Simulation summary

Formula & Symmetry & Case & Theory & Remark & Result & expt. \\
\hline
monoclinic indium gallium aluminum phosphide In$_4$GaAlP$_6$ & Cm, #8 & -1.5% [100] uniaxial strain & HSE06 hybrid DFT & - & theoretical band gap E$_g$ 1.95 eV & - \\
monoclinic ordered Ga$_{0.75}$Al$_{0.25}$N & Cm, #8 & Cm ordering, 29% unlike pairs & GFN1-xTB (tight binding) & - & volume per atom 12.8 Å³ per atom & - \\
orthorhombic GaB$_3$N$_2$As$_2$ & Pmm2, #25 & at 2 GPa & rVV10 & - & maximum distance from As to its first-shell neighbors 2.150 Å; volume change -5.167 % & - \\
rhombohedral Fe$_2$PI & R$\bar{3}$m, #166 & - & DFT (PBEsol) & - & N(E) within ~0.2 eV of E$_F$ 0.959 states/eV per atom; Fermi-surface average of v$_F$ 2.042 10⁵ m/s; spin polarisation in the vicinity of the Fermi level -40.50 %; maximum spin magnetic moment on a single atom 0.966 Bohr magnetons & - \\
SiO2 & P6222 & +1% uniaxial strain along [0001] & PBE+D3 & - & theoretical direct gap E$_g$,dir 5.691 eV & unstrained SiO2 (P42/mnm): optical gap = 8.75 eV (single crystal, 290 K, optical absorption threshold) \\
tetragonal intermetallic TaVRu$_2$ & P4/mmm, #123 & under biaxial strain of -1.5% in the (001) plane & DFT (PBEsol) & - & volume per atom 14.1 Å³ per atom & - \\
RuTe2 & Pa-3 & - & AM05 & - & theoretical band gap E$_g$ 0.00 eV & band gap = 0.39 eV (single crystal, optical absorption) \\
NbSTe & P-6m2 & - & r²SCAN+D3(BJ) & - & mass density 6.148 g/cm³; mean NN distance 2.639 Å; cell length a 3.463 Å; length of lattice vector c 13.14 Å; average Nb-site bond length (6 nearest neighbors) 2.639 Å & - \\
monoclinic Al$_2$GaInSc$_2$N$_6$ & C2, #5 & - & DFT (PBEsol) & - & cell length a 10.17 Å; lattice parameter b 9.221 Å; length of lattice vector c 5.327 Å; mass density 5.564 g/cm³; mean NN distance 2.085 Å; β (conventional cell) 99.69 ° & - \\
MoSb & Pm-3m & - & r2SCAN meta-GGA & - & Fermi-level density of states 0.836 states/eV per atom; Fermi-surface average of v$_F$ 5.078 10⁵ m/s; VRH shear modulus G 91.20 GPa; Young's modulus (Voigt–Reuss–Hill average) 232.7 GPa; elastic stiffness constant C$_{11}$ 300.5 GPa; elastic stiffness constant C$_{12}$ 109.4 GPa & - \\
HfSnO4 & R-3m & at 2.5 GPa & vdW-DF-cx & - & theoretical direct gap E$_g$,dir 2.625 eV & - \\
tetragonal lead strontium niobium oxide PbSrNb$_2$O$_6$ & P4/mmm, #123 & - & MACE-MPA-0 (machine-learned potential) & without LO-TO splitting & highest optical phonon frequency at Γ 535 cm-1 & - \\
NaCl-type KI & - & uniaxially strained by -1.5% along [110], zero transverse strain & HSE06@PBE & - & theoretical direct gap E$_g$,dir 4.924 eV & unstrained KI (rocksalt, Fm-3m): band gap = 6.0 eV \\
trigonal Hg$_2$Cd$_4$S$_3$Se$_3$ & P$\bar{3}$m1, #164 & - & r2SCAN meta-GGA & - & volume per atom 22.0 Å³ per atom & - \\
rhombohedral intermetallic V$_2$MnCoBi$_2$ & R3m, #160 & - & DFT (PBE) & - & volume per atom 17.7 Å³ per atom & - \\
hexagonal rhenium tungsten sulfide ReWS$_4$ & P$\bar{6}$m2, #187 & keeping the TaWS$_4$ lattice & r²SCAN+rVV10 & - & net magnetization 0.14 Bohr magnetons per atom & - \\